At the HSE06 level, SrBe₄O₅ (Cmm2, orthorhombic) shows a calculated band gap of 5.0 eV.
According to r2SCAN, YHfRe₄ (P6₃mc, hexagonal) has a formation energy of -0.3 eV per atom.
At the r2SCAN level, Cs₂ZnTiS₄ (Fddd, orthorhombic) shows a formation energy of -1.5 eV per atom.
At the r2SCAN level, Ni₃Pt₁₃Cu₂ (P3̄1m, trigonal) shows a largest atomic moment of 1.23 μB, a magnetisation of 0.15 T, a size of the spin polarisation at Fermi level of 1 % and a lead of parallel spins over the best other order of -22 meV per magnetic atom.
At the HSE06 level, Bi₃SbSe₆ (P2₁/m, monoclinic) shows a calculated least direct gap of 1.22 eV.
At the r2SCAN level, YMoN₃ (C2/c, monoclinic) shows a density of 5.06 g/cm³, an energy above competing phases of -63 meV/atom and a cohesive energy of 5.93 eV/atom.
At the r2SCAN+rVV10 level, Li2Mo2O7 (Cmc21) shows a magnetic moment of 0.0 μB per atom.
At the HSE06 level, La3YO3(O2)3 (P-1) shows a volume of 14 Å³ per atom.
At the r2SCAN level, Nb₂Be₁₇ (P6₃/mmc, hexagonal) shows a formation energy of -0.2 eV per atom.
At the r2SCAN+rVV10 level, Bi19Sb5Se36 (Pm) (no spin) shows a density of 7.02 g/cm³ and a cohesive energy of 3.04 eV/atom.
At the r2SCAN level, Sr₁₃Nd₃Al₈Ta₈O₄₈ (F4̄3m, cubic) shows a density of 7.04 g/cm³, an energy above competing phases of 58 meV/atom and a states at Fermi level of 0.22 per eV per atom.
According to r2SCAN+rVV10, InBH₄ (F4̄3m, cubic) has a magnetic moment of 0.0 μB per atom.
At the r2SCAN level, FeCo₂Ni₂ (P4̄m2, tetragonal) shows a shear modulus of 99 GPa and a Young's modulus of 257 GPa.
At the r2SCAN level, CuNbO₃ (P1̄, triclinic) shows a calculated band gap of 1.2 eV. When CuNbO3 (C2/m) is measured, the band gap is 1.89 eV (powder, diffuse reflectance).
According to r2SCAN+rVV10, a (1 1 1)-oriented surface of Na₃LiBa₄Te₄F₄ (P4̄2m, tetragonal) has a surface energy of 0.6 J/m².
At the r2SCAN level, Ta₁₀Ir₂Ga₃ (Pnnm, orthorhombic) shows a magnetic moment of 0.0 μB per atom.
At the r2SCAN level, Zr₂₄O₇N₂₀ (P3̄1m, trigonal) shows a formation energy of -2.2 eV per atom.
At the r2SCAN+rVV10 level, Rb2AgVSe4 (Fddd) shows a magnetic moment of 0.0 μB per atom.
At the PBEsol level, a (0 0 1)-oriented surface of TiSb₂ (C2/m, monoclinic) shows a work function of 4.9 eV.
According to r2SCAN, Au₇Al₁₆As (Fm3̄m, cubic) has a magnetic moment of 0.0 μB per atom.
According to r2SCAN, a (0 1 1)-oriented surface of Co₃GeAs₂ (Pnma, orthorhombic) (remark: on (011), next to Co) has a barrier to splitting adsorbed H2 in r2SCAN of 0.09 eV, a transition-state energy for splitting H2 in r2SCAN of -0.20 eV and an energy of H2's fragments side by side in r2SCAN of -0.31 eV.
At the r2SCAN level, Y₉Zr₁₀N₂₀ (R3̄m, rhombohedral) shows a density of 6.43 g/cm³, an energy above competing phases of 40 meV/atom, a cohesive energy of 6.78 eV/atom and a states at Fermi level of 0.19 per eV per atom.
According to r2SCAN, the (010) surface of HfNb4C3NH (Cm) has a work function of 3.4 eV.
At the r2SCAN level, the (0001) surface of Ru5Os3PdPt (R-3m) (remark: on (0001), with the saddle 0.22 eV below the gas) shows a barrier to splitting gaseous H2 in r2SCAN of 0 eV.
At the r2SCAN level, W2NiPt3 (Pm) shows a formation energy of -0.3 eV per atom.
According to r2SCAN, K2MoO4 (C2/m) has a bulk modulus of 33 GPa.
At the r2SCAN+rVV10 level, Cs₂Pt₃In₄Sb (R3̄m, rhombohedral) shows a volume of 29 Å³ per atom.
According to r2SCAN, Co₃Pd (P6₃/mmc, hexagonal) has a largest atomic moment of 2.05 μB, a magnetisation of 1.46 T, a size of the spin polarisation at Fermi level of 38 % and a lead of parallel spins over the best other order of 95 meV per magnetic atom.
At the PBEsol level, Ba₃Bi₂O₈ (R3̄m, rhombohedral) shows a bulk modulus of 66 GPa.
According to r2SCAN, La₂Ag₂Bi₂Ta₃Sb₃O₂₂ (P23, cubic) has a volume of 13 Å³ per atom.
According to r2SCAN, Li₂YPd₂ (P4/mmm, tetragonal) has a formation energy of -0.6 eV per atom.
At the HSE06 level, Mg₂Ge₃O₈ (C2/m, monoclinic) shows a volume of 10 Å³ per atom.